{"compound": "orthorhombic Ca₃SbP", "space_group": "No. 62", "method": "r²SCAN and r²SCAN+rVV10", "ε_∞": 7.70, "ε_ionic": 11.3, "refractive index n": 2.77, "optical anisotropy Δn": 0.062, "sub-bandgap reflectance": 0.221, "electronic polarizability volume [Å³ per formula unit]": 25.0}
{"compound": "Ba3SbBO3", "space_group": "P63/mmc", "method": "r²SCAN and r²SCAN+rVV10", "ε_∞": 5.00, "ε_ionic": 7.60, "refractive index n": 2.24, "optical anisotropy Δn": 0.020, "sub-bandgap reflectance": 0.146, "electronic polarizability volume [Å³ per formula unit]": 26.6}
{"compound": "orthorhombic MgWO₄", "space_group": "No. 60", "method": "r2SCAN", "ε_∞": 4.16, "ε_ionic": 10.1, "refractive index n": 2.04, "optical anisotropy Δn": 0.135, "sub-bandgap reflectance": 0.117, "electronic polarizability volume [Å³ per formula unit]": 8.20, "measured": "MgWO4 (P2/c): refractive index 2.167 (at 1064 nm, greatest principal value, prisms)"}
{"compound": "orthorhombic SrCaZnP₂", "space_group": "No. 36", "method": "HSE06", "ε_∞": 7.66, "refractive index n": 2.77, "optical anisotropy Δn": 0.124, "sub-bandgap reflectance": 0.220, "electronic polarizability volume [Å³ per formula unit]": 20.2}
{"compound": "tetragonal double perovskite Sr₂GaSbO₆", "method": "r2SCAN", "ε_∞": 3.99, "ε_ionic": 13.5, "refractive index n": 2.00, "optical anisotropy Δn": 0.007, "sub-bandgap reflectance": 0.111, "electronic polarizability volume [Å³ per formula unit]": 14.5}
{"compound": "tetragonal MgCdO₂", "space_group": "No. 122", "method": "r2SCAN", "ε_∞": 3.88, "ε_ionic": 3.86, "refractive index n": 1.97, "optical anisotropy Δn": 0.003, "sub-bandgap reflectance": 0.106, "electronic polarizability volume [Å³ per formula unit]": 6.47}
{"compound": "orthorhombic KTb₂CuS₄", "space_group": "No. 63", "method": "r2SCAN", "ε_∞": 5.86, "ε_ionic": 8.19, "refractive index n": 2.42, "optical anisotropy Δn": 0.231, "sub-bandgap reflectance": 0.173, "electronic polarizability volume [Å³ per formula unit]": 27.1}
{"compound": "monoclinic CaP₂", "space_group": "No. 14", "method": "r2SCAN", "ε_∞": 9.07, "ε_ionic": 7.51, "refractive index n": 3.01, "optical anisotropy Δn": 0.448, "sub-bandgap reflectance": 0.251, "electronic polarizability volume [Å³ per formula unit]": 11.5}
{"compound": "rhombohedral MnTiS₃", "space_group": "No. 148", "method": "HSE06", "ε_∞": 12.0, "refractive index n": 3.46, "optical anisotropy Δn": 0.069, "sub-bandgap reflectance": 0.304, "electronic polarizability volume [Å³ per formula unit]": 17.3}
{"compound": "trigonal Li₂HfF₆", "space_group": "No. 162", "method": "r2SCAN", "ε_∞": 2.23, "ε_ionic": 6.29, "refractive index n": 1.49, "optical anisotropy Δn": 0.007, "sub-bandgap reflectance": 0.039, "electronic polarizability volume [Å³ per formula unit]": 6.78}
{"compound": "Sr4NiRe2O12", "space_group": "R-3m", "method": "HSE06", "ε_∞": 4.52, "refractive index n": 2.13, "optical anisotropy Δn": 0.019, "sub-bandgap reflectance": 0.130, "electronic polarizability volume [Å³ per formula unit]": 30.4}
{"compound": "tetragonal Cu₂CdSiSe₄", "space_group": "No. 121", "method": "HSE06", "ε_∞": 7.21, "refractive index n": 2.69, "optical anisotropy Δn": 0.010, "sub-bandgap reflectance": 0.209, "electronic polarizability volume [Å³ per formula unit]": 28.8}
{"compound": "tetragonal YInV₂O₈", "space_group": "No. 119", "method": "HSE06", "ε_∞": 4.03, "refractive index n": 2.01, "optical anisotropy Δn": 0.152, "sub-bandgap reflectance": 0.112, "electronic polarizability volume [Å³ per formula unit]": 18.4}
{"compound": "Mg3BiSb", "space_group": "P3m1", "method": "r²SCAN and r²SCAN+rVV10", "ε_∞": 12.8, "ε_ionic": 14.3, "refractive index n": 3.58, "optical anisotropy Δn": 0.246, "sub-bandgap reflectance": 0.317, "electronic polarizability volume [Å³ per formula unit]": 25.4}
{"compound": "orthorhombic Al₂VO₅", "space_group": "No. 63", "method": "HSE06", "ε_∞": 3.91, "refractive index n": 1.98, "optical anisotropy Δn": 0.115, "sub-bandgap reflectance": 0.108, "electronic polarizability volume [Å³ per formula unit]": 9.45}
{"compound": "SrSb2O6", "space_group": "P63/mcm", "method": "r2SCAN", "ε_∞": 3.22, "ε_ionic": 5.16, "refractive index n": 1.79, "optical anisotropy Δn": 0.162, "sub-bandgap reflectance": 0.081, "electronic polarizability volume [Å³ per formula unit]": 13.3}
{"compound": "trigonal Sr₃Ga₃SbSi₂O₁₄", "space_group": "No. 150", "method": "HSE06", "ε_∞": 3.00, "refractive index n": 1.73, "optical anisotropy Δn": 0.024, "sub-bandgap reflectance": 0.072, "electronic polarizability volume [Å³ per formula unit]": 28.9}
{"compound": "ZnCoCr4O8", "space_group": "F-43m", "method": "r²SCAN+U and HSE06", "ε_∞": 4.51, "ε_ionic": 4.82, "refractive index n": 2.12, "optical anisotropy Δn": 0.000, "sub-bandgap reflectance": 0.130, "electronic polarizability volume [Å³ per formula unit]": 18.7}
{"compound": "orthorhombic La₂FeSbO₇", "space_group": "No. 74", "method": "r²SCAN+U and HSE06", "ε_∞": 4.37, "ε_ionic": 17.9, "refractive index n": 2.09, "optical anisotropy Δn": 0.081, "sub-bandgap reflectance": 0.125, "electronic polarizability volume [Å³ per formula unit]": 18.7}
{"compound": "K2NiF4-type K₂MnF₄", "method": "r²SCAN+U and HSE06", "ε_∞": 2.02, "ε_ionic": 8.31, "refractive index n": 1.42, "optical anisotropy Δn": 0.007, "sub-bandgap reflectance": 0.030, "electronic polarizability volume [Å³ per formula unit]": 6.97, "measured": "size of the birefringence 0.0042 (at 632.8 nm, 300 K)"}
{"compound": "orthorhombic Hg₂BeTe₃", "space_group": "No. 36", "method": "HSE06", "ε_∞": 9.30, "refractive index n": 3.05, "optical anisotropy Δn": 0.052, "sub-bandgap reflectance": 0.256, "electronic polarizability volume [Å³ per formula unit]": 31.4}
{"compound": "tetragonal LiUO₂(PO₄)·4H₂O", "space_group": "No. 85", "method": "r²SCAN and r²SCAN+rVV10", "ε_∞": 2.59, "ε_ionic": 3.55, "refractive index n": 1.61, "optical anisotropy Δn": 0.083, "sub-bandgap reflectance": 0.054, "electronic polarizability volume [Å³ per formula unit]": 17.5}
{"compound": "La3Ga5O12", "space_group": "Ia-3d", "method": "r2SCAN", "ε_∞": 3.99, "ε_ionic": 9.55, "refractive index n": 2.00, "optical anisotropy Δn": 0.000, "sub-bandgap reflectance": 0.111, "electronic polarizability volume [Å³ per formula unit]": 30.2}
{"compound": "TlLuS2", "space_group": "R-3m", "method": "r2SCAN", "ε_∞": 6.72, "ε_ionic": 17.6, "refractive index n": 2.59, "optical anisotropy Δn": 0.134, "sub-bandgap reflectance": 0.197, "electronic polarizability volume [Å³ per formula unit]": 15.7}